{"compound": "O7 Si2 Sn1 Ti1", "space_group": "C2", "method": "PBEsol", "lowest optical phonon at the zone centre (negative if imaginary) [cm⁻¹]": 48.06, "mean electronic relative permittivity": 5.448, "long-wavelength refractive index (mean over directions)": 2.334}
{"compound": "ScNi2In", "space_group": "Fm-3m", "method": "PET-OMat-S (machine-learned potential)", "lowest optical phonon at the zone centre (negative if imaginary) [cm⁻¹]": 112.4}
{"compound": "Ga1 Nb1 O4", "space_group": "I-4m2", "method": "MACE-MPA-0+D3(BJ) (machine-learned potential)", "lowest optical phonon at the zone centre (negative if imaginary) [cm⁻¹]": 115.7}
{"compound": "Nb2 Ta3", "space_group": "C2/m", "system": "on the lattice of Nb2Mo3", "method": "HSE06", "lowest optical phonon at the zone centre (negative if imaginary) [cm⁻¹]": 79.31}
{"compound": "BSiPN4", "space_group": "R3", "method": "PBEsol", "lowest optical phonon at the zone centre (negative if imaginary) [cm⁻¹]": 191.3, "mean electronic relative permittivity": 3.800, "long-wavelength refractive index (mean over directions)": 1.949, "birefringence (extraordinary less ordinary index)": -0.010}
{"compound": "Ni1 P1 Pd1", "space_group": "P-62m", "method": "r2SCAN", "lowest optical phonon at the zone centre (negative if imaginary) [cm⁻¹]": 90.50}
{"compound": "chalcopyrite AgTlSe2", "space_group": "I-42d", "system": "-2.25% biaxial strain in the (100) plane, other dimensions held", "method": "PET-OMAD-S (machine-learned potential)", "lowest optical phonon at the zone centre (negative if imaginary) [cm⁻¹]": 19.50}
{"compound": "B1 TiC", "system": "+1% uniaxial strain along [110]", "method": "LDA", "lowest optical phonon at the zone centre (negative if imaginary) [cm⁻¹]": 536.2}
{"compound": "Cu2 Ge1 Te3", "space_group": "Imm2", "system": "-2.25% uniaxial strain along [001]", "method": "PET-OMat-S (machine-learned potential)", "lowest optical phonon at the zone centre (negative if imaginary) [cm⁻¹]": 43.66}
{"compound": "Ge1 In2 O6 Zn1", "space_group": "R3", "method": "PBEsol", "lowest optical phonon at the zone centre (negative if imaginary) [cm⁻¹]": 103.7, "mean electronic relative permittivity": 4.876, "long-wavelength refractive index (mean over directions)": 2.208, "birefringence (extraordinary less ordinary index)": -0.057}
{"compound": "rock salt ZnO", "system": "-1.5% uniaxial strain along [111], other dimensions held", "method": "PBEsol", "lowest optical phonon at the zone centre (negative if imaginary) [cm⁻¹]": 248.9, "mean electronic relative permittivity": 5.353, "long-wavelength refractive index (mean over directions)": 2.314, "birefringence (extraordinary less ordinary index)": -0.009, "experiment": "unstrained ZnO (P63mc): electronic permittivity = 3.7 (optical frequencies); unstrained ZnO (hexagonal, P63mc): size of the birefringence = 0.016 (at 589 nm); unstrained ZnO (zincite, P63mc): refractive index = 2.013 (at 589 nm)"}
{"compound": "Al1 P1", "space_group": "P4_2/mnm", "system": "+1.5% uniaxial strain along [001]", "method": "PBEsol", "lowest optical phonon at the zone centre (negative if imaginary) [cm⁻¹]": 38.89, "mean lattice thermal conductivity at 300 K [W/(m K)]": 39.05, "lattice thermal conductivity across the c axis at 300 K [W/(m K)]": 32.98, "lattice thermal conductivity along the c axis at 300 K [W/(m K)]": 51.20, "mean lattice thermal conductivity at 300 K with a single isotope of each element [W/(m K)]": 39.05, "experiment": "unstrained Al1 P1 (sphalerite, F-43m): thermal conductivity = 92 W/(m K) (300 K); unstrained Al1 P1 (zincblende, F-43m): thermal conductivity = 90 W/(m K) (298 K)"}
{"compound": "In1 Sr4 Zn1", "space_group": "P4/mmm", "system": "-2.4% uniaxial strain along [001]", "method": "PBEsol", "lowest optical phonon at the zone centre (negative if imaginary) [cm⁻¹]": 37.72}
{"compound": "Ba2SrMg2As4", "space_group": "C2/m", "method": "PBEsol", "lowest optical phonon at the zone centre (negative if imaginary) [cm⁻¹]": 75.17}
{"compound": "Ag2 Cd1 Se1 Si1 Te3", "space_group": "Cm", "method": "SevenNet-l3i5 (machine-learned potential)", "lowest optical phonon at the zone centre (negative if imaginary) [cm⁻¹]": 24.39}
{"compound": "Ag1 Cd2 Ga1 Te4", "space_group": "I-42m", "system": "+1% biaxial strain in the (001) plane", "method": "PET-OMAD-S (machine-learned potential)", "lowest optical phonon at the zone centre (negative if imaginary) [cm⁻¹]": 37.49}
{"compound": "hafnon (HfSiO4)", "system": "+0.5% uniaxial strain along [001]", "method": "SevenNet-l3i5 (machine-learned potential)", "lowest optical phonon at the zone centre (negative if imaginary) [cm⁻¹]": 135.9}
{"compound": "Sb2 Ta3", "space_group": "R-3m", "system": "on the lattice of Sc3Sb2", "method": "r2SCAN", "lowest optical phonon at the zone centre (negative if imaginary) [cm⁻¹]": -35.80}
{"compound": "In4Al2PAs5", "space_group": "P3m1", "method": "PET-OMAD-S (machine-learned potential)", "lowest optical phonon at the zone centre (negative if imaginary) [cm⁻¹]": 29.64}
{"compound": "Na1 P1 Rb2", "space_group": "P6_3/mmc", "system": "+1.5% biaxial strain in the (0001) plane, other dimensions held", "method": "r2SCAN", "lowest optical phonon at the zone centre (negative if imaginary) [cm⁻¹]": 50.95}
{"compound": "O1 Sr1", "space_group": "P6_3/mmc", "method": "PBEsol", "lowest optical phonon at the zone centre (negative if imaginary) [cm⁻¹]": 124.7, "mean lattice thermal conductivity at 300 K [W/(m K)]": 20.91, "lattice thermal conductivity across the c axis at 300 K [W/(m K)]": 16.47, "lattice thermal conductivity along the c axis at 300 K [W/(m K)]": 29.79, "mean lattice thermal conductivity at 300 K with a single isotope of each element [W/(m K)]": 21.01, "experiment": "O1 Sr1 (Fm-3m): thermal conductivity = 10 W/(m K) (300 K), thermal conductivity = 10 W/(m K) (ceramic, 298 K)"}
{"compound": "As2 Ba1 O8 Ti1", "space_group": "P-3m1", "method": "r2SCAN", "lowest optical phonon at the zone centre (negative if imaginary) [cm⁻¹]": -100.1}
{"compound": "ZrAuAl", "space_group": "F-43m", "method": "PBEsol0", "lowest optical phonon at the zone centre (negative if imaginary) [cm⁻¹]": 203.1}
{"compound": "Cu1 La1 Pt1 Y1", "space_group": "Amm2", "method": "PET-MAD-S 1.6 (machine-learned potential)", "lowest optical phonon at the zone centre (negative if imaginary) [cm⁻¹]": 67.41}
{"compound": "Ge1 Pd1", "space_group": "P2_13", "method": "HSE06", "lowest optical phonon at the zone centre (negative if imaginary) [cm⁻¹]": 58.06}
{"compound": "Bi1 Rb1 S1 Te1", "space_group": "R3m", "method": "PET-OMAD-S (machine-learned potential)", "lowest optical phonon at the zone centre (negative if imaginary) [cm⁻¹]": 54.32}
{"compound": "Ga2 Ru1", "space_group": "Fddd", "system": "at 3 GPa", "method": "PET-MAD-S 1.6 (machine-learned potential)", "lowest optical phonon at the zone centre (negative if imaginary) [cm⁻¹]": 80.04}
{"compound": "Zr2Si2TeSe", "space_group": "P4mm", "system": "-2% biaxial strain in the (110) plane", "method": "PBEsol", "lowest optical phonon at the zone centre (negative if imaginary) [cm⁻¹]": 97.38}
{"compound": "Ge1 P1 W2", "space_group": "P4mm", "method": "HSE06", "lowest optical phonon at the zone centre (negative if imaginary) [cm⁻¹]": 147.8}
{"compound": "In1 Si1 Sr2", "space_group": "Amm2", "method": "PET-OMAD-S (machine-learned potential)", "lowest optical phonon at the zone centre (negative if imaginary) [cm⁻¹]": 82.07}
{"compound": "Al3 As1 P1 Sb1", "space_group": "C222", "method": "PET-OMat-S (machine-learned potential)", "lowest optical phonon at the zone centre (negative if imaginary) [cm⁻¹]": 72.43, "mean lattice thermal conductivity at 300 K [W/(m K)]": 24.16, "mean lattice thermal conductivity at 300 K with a single isotope of each element [W/(m K)]": 24.43}
{"compound": "Br2ICl", "space_group": "C2/m", "system": "+3% biaxial strain in the (001) plane", "method": "rVV10", "remark": "doubtful: it relaxed to a cell whose proportions differ from the given one's by over 8%", "lowest optical phonon at the zone centre (negative if imaginary) [cm⁻¹]": 24.28}